Computed values

PET-OMat-S (machine-learned potential) run on Al3AsSb2 (space group Imm2), pressure: 1.5 GPa finished: volume = 27.1 Å³ per atom
HSE06 run on CrHgF6 (space group R-3) finished: volume = 14.9 Å³ per atom [lab value: volume 13.54 Å³/atom (diffraction)]
vdW-DF3-opt2 run on ScAsO4 (scandium arsenate) (space group Cmmm) finished: volume = 10.9 Å³ per atom
r²SCAN run on C49 titanium disilicide (space group Cmcm) finished: volume = 14.2 Å³ per atom [lab value: TiSi2 (Fddd): volume 14.14 Å³/atom (diffraction)]
GGA-PBEsol run on Hf2TaZr (space group Fm-3m) finished: volume = 20.3 Å³ per atom
GGA-PBEsol run on AuNiMoTi (space group P4mm) finished: volume = 14.6 Å³ per atom
LDA run on AlNaP2Se6 (space group C2) finished: volume = 23.0 Å³ per atom
GGA-PBEsol run on Al2TaNbO8 (space group Imm2) finished: volume = 10.3 Å³ per atom